Calculations on monoclinic Nb2Te2Se (space group C2/m, #12) with GAM yield a calculated band gap of 0.00 eV.
Calculations on cubic Y3GaN (space group Pm-3m, #221) with DFT-PBEsol yield a calculated band gap of 0.00 eV.
With DFT-HSE06, we obtain for tetragonal Mo2IrCo (space group I4/mmm, #139) a calculated band gap of 0.00 eV.
With DFT-PBEsol, we obtain for TaWAs2 (space group P21/c) (2 + 2 superlattice) a calculated band gap of 0.00 eV.
Calculations on orthorhombic Ag2PbS3 (space group Cmc21, #36) with AM05 (remark: doubtful: the gap is so narrow that the bands may be crossed or inverted) yield a calculated band gap of 0.05 eV.
Calculations on orthorhombic Hf2Ir3Ni3 (space group Pmmm, #47) with PBEsol+DMFT yield a calculated band gap of 0.00 eV.
With DFT-r2SCAN, we obtain for rhombohedral ordered CdSe0.25Te0.75 (space group R3m, #160) a calculated band gap of 0.84 eV.
Calculations on Mo3W3Si2 (space group R-3) (2 + 2 superlattice) with DFT-r2SCAN yield a calculated band gap of 0.00 eV.
Experiment gives Ta2Co (I4/mcm) a band gap of 0 eV (C16, a metal, no gap). Calculations on tetragonal Ta2Co (space group I4/mcm, #140) with LAK yield a calculated band gap of 0.00 eV.
When CuBS2 (I-42d) is measured, the optical gap is 3.61 eV (at an unstated temperature, by diffuse reflectance, on a powder). With TASK, we obtain for tetragonal CuBS2 (space group I-42d, #122) a calculated band gap of 2.27 eV.
Calculations on tetragonal SnPbTe2 (space group P4/mmm, #123) (3/3 superlattice) with DFT-HSE06 yield a calculated band gap of 0.53 eV.
With r2SCANh, we obtain for tetragonal SrSnN2 (space group I-42d, #122) a calculated band gap of 2.28 eV.
Calculations on tetragonal RbBrF (space group I4/mmm, #139) with GW (G₀W₀@r2SCAN) yield a calculated band gap of 5.61 eV.
With DFT-HSE06, we obtain for monoclinic LaYIr2AlGa2 (space group Cm, #8) (2/2 superlattice) a calculated band gap of 0.00 eV.
With WC, we obtain for Mg2Au4AlGa (space group P-6m2) (2 + 2 superlattice) a calculated band gap of 0.00 eV.
Calculations on tetragonal ordered Cd0.5Hg0.5Te (space group P4/mmm, #123) (1/1 superlattice) with MS2 yield a calculated band gap of 0.00 eV.
With r2SCAN+D3(BJ)-ATM, we obtain for monoclinic CuSF (space group C2/m, #12) a calculated band gap of 0.00 eV.
With WC, we obtain for YNiCuZn (space group R3m) a calculated band gap of 0.00 eV.
In experiments on ScVO4 (I41/amd), the optical gap is 3.49 eV (77 K, lowest band of the luminescence excitation spectrum). Calculations on zircon-type ScVO4 with WC yield a calculated band gap of 2.62 eV.
With DFT-r2SCAN, we obtain for monoclinic TaVNi6 (space group P21/m, #11) (2/2 superlattice) a calculated band gap of 0.00 eV.
With DFT-r2SCAN, we obtain for tetragonal ordered Sr3Sn0.5Si0.5O (space group P4/mmm, #123) (1/1 superlattice) (remark: doubtful: the gap is so narrow that the bands may be crossed or inverted) a calculated band gap of 0.05 eV.
With MGGAC, we obtain for tetragonal ordered NbSn0.5Si0.5As (space group P-4m2, #115) (1/1 superlattice) a calculated band gap of 0.00 eV.
With DFT-r2SCAN, we obtain for Sr2MnZnO2Se2 (space group P3m1) a calculated band gap of 1.37 eV.
In experiments on Ti3Sb (phase not stated), the band gap is 0 eV (a metal, no gap). With DFT (LDA), we obtain for Ti3Sb (space group Cmcm) a calculated band gap of 0.00 eV.
With DFT-PBEsol, we obtain for monoclinic In4HgSeTeS (space group P2/m, #10) (1/1 superlattice) a calculated band gap of 0.00 eV.
Calculations on tetragonal Mo2CoPt (space group I4/mmm, #139) with DFT-PBEsol yield a calculated band gap of 0.00 eV.
Experiment gives ScCuO2 (phase not stated) a band gap of 3.5 eV. Calculations on 2H-ScCuO2 (space group P63/mmc, #194) with DFT-r2SCAN yield a calculated band gap of 2.62 eV.
Calculations on Pt2Mo-type MoNi2 with DFT-HSE06 yield a calculated band gap of 0.00 eV.
Calculations on Sn2Ge2SeSTe2 (space group Pm) (1 + 1 superlattice) with revTPSS yield a calculated band gap of 0.19 eV.
With DFT-HSE06, we obtain for monoclinic Zn2Hg4TeSSe4 (space group Cm, #8) (2/2 superlattice) a calculated band gap of 0.50 eV.
Experimentally, CaO (Fm-3m) has a band gap of 6.9 eV (direct, optical). Calculations on lime (CaO) with DFT-HSE06 yield a calculated band gap of 5.33 eV.
With DFT-r2SCAN, we obtain for monoclinic TiTaRe2Mo2 (space group Pm, #6) (2/2 superlattice) a calculated band gap of 0.00 eV.